First-principles data

formula & space group & functional & result & expt. \\
\hline
Ba$_{2}$IrVS$_{6}$ & P$\bar{3}$m1 & HSE06 hybrid DFT & calculated minimum direct energy gap 0.75 eV & - \\
LaAl(BO$_{3}$)$_{2}$ & R$\bar{3}$ & HSE06 hybrid DFT & calculated minimum direct energy gap 7.15 eV & - \\
SrMn$_{6}$O$_{12}$F & P1 & r2SCAN meta-GGA & calculated minimum direct energy gap 0.60 eV & - \\
CuCd$_{2}$AlTe$_{4}$ & I$\bar{4}$ & HSE06 hybrid DFT & calculated minimum direct energy gap 1.72 eV & - \\
MgSeO$_{4}$ & Cmcm & HSE06 hybrid DFT & calculated minimum direct energy gap 5.57 eV; ρ$_{calc}$ 3.77 g/cm3 & - \\
YO(OH) & P63mc & r²SCAN+rVV10 & calculated minimum direct energy gap 4.84 eV & - \\
Li$_{2}$Mg(CO$_{3}$)$_{2}$ & R$\bar{3}$ & PBE0 & calculated minimum direct energy gap 8.16 eV; ρ$_{calc}$ 2.56 g/cm3; energy relative to competing phases 23 meV atom⁻¹ & - \\
Ca$_{2}$LaH$_{7}$ & R3m & r²SCANh & calculated minimum direct energy gap 2.76 eV; ρ$_{calc}$ 2.96 g/cm3; energy relative to competing phases 49 meV atom⁻¹ & - \\
BeCN2 & I-42d & HSE06 hybrid DFT & calculated minimum direct energy gap 5.85 eV & - \\
LiZnN & I$\bar{4}$ & HSE06 hybrid DFT & calculated minimum direct energy gap 1.82 eV & LiZnN (F-43m): band gap = 1.98 eV (photoacoustic spectroscopy) \\
GaBS$_{3}$ & P6$_{1}$ & HSEsol & calculated minimum direct energy gap 3.05 eV; ρ$_{calc}$ 3.46 g/cm3 & - \\
Li2CdF4 & P21/c & r2SCAN meta-GGA & calculated minimum direct energy gap 4.75 eV & - \\
Y2B4O8(C2O4) & P-1 & HSE06 hybrid DFT & calculated minimum direct energy gap 5.08 eV & - \\
Ru$_{2}$SiS$_{4}$ & Fd$\bar{3}$m & HSE06 hybrid DFT & calculated minimum direct energy gap 0.89 eV & - \\
BaMgTi2O6 & R3 & HSE06 hybrid DFT & calculated minimum direct energy gap 4.79 eV & - \\
BiB$_{2}$O$_{3}$F$_{3}$ & P1 & HSE06 hybrid DFT & calculated minimum direct energy gap 7.21 eV; ρ$_{calc}$ 4.52 g/cm3; energy relative to competing phases 55 meV atom⁻¹ & - \\
UOI & P4/nmm & HSE06 hybrid DFT & calculated minimum direct energy gap 2.34 eV & - \\
Ag$_{3}$SbTe$_{3}$ & R$\bar{3}$ & HSE06 hybrid DFT & calculated minimum direct energy gap 1.14 eV & - \\
CsIBr & I4/mmm & r²SCANh & calculated minimum direct energy gap 3.03 eV; ρ$_{calc}$ 3.75 g/cm3 & - \\
SrBe$_{3}$O$_{4}$ & P$\bar{6}$2c & r²SCAN+rVV10 & calculated minimum direct energy gap 4.54 eV & - \\
Tl$_{2}$HgSb$_{2}$Te$_{5}$ & Cm & HSE06 hybrid DFT & calculated minimum direct energy gap 0.64 eV & - \\
AlBO$_{3}$ & Pna2$_{1}$ & HSE06 hybrid DFT & calculated minimum direct energy gap 7.38 eV; ρ$_{calc}$ 2.87 g/cm3; energy relative to competing phases 109 meV atom⁻¹ & - \\
BaCd(CO3)F2 & P63/mmc & r2SCAN meta-GGA & calculated minimum direct energy gap 3.99 eV & - \\
Rb$_{3}$P & P6$_{3}$/mmc & HSE06 hybrid DFT & calculated minimum direct energy gap 0.62 eV & - \\